formula & space group & case & method & remark & result & lab value \\
\hline
Sc2SnN & P63/mmc & (10-10) facet, 14.1 Å thick & r2SCAN+SOC & doubtful: the cell's symmetry or starting geometry may have kept it from a lower structure & surface energy 1.8 J/m² & - \\
cubic niobium-tin & - & - & DFT-LDA & - & volume 18 Å³ per atom & volume = 18.49 Å³/atom (diffraction) \\
Cs2KNiF6 & Fm-3m & (110) facet, 6.3 Å thick & GGA-PBEsol & - & surface energy 0.3 J/m² & - \\
SrMo6Se8 & R-3 & Cl substituting for Se (3-fold site), 1 in 16 & HSE & - & density of states within about 0.4 eV of the Fermi level 0.285 states/eV per atom & - \\
Li4YLu3Pt4Ge4 & P-43m & - & PET-OMAD-S (machine-learned potential) & - & bulk modulus 110 GPa & - \\
Zr2Ga & P63/mmc & (10-10) surface, 12.5 Å film & r2SCAN+D3(BJ) & - & work function 3.7 eV & - \\
CaSn2S3 & I4/mmm & (110) facet, 8.6 Å thick & r²SCAN & - & ionization energy 4.0 eV & - \\
Ga7AlN6P2 & P3m1 & Sn_P (next to 1 Al and 3 Ga), 1 out of 8 & HSEsol & - & density of states within about 0.4 eV of the Fermi level 0.054 states/eV per atom & - \\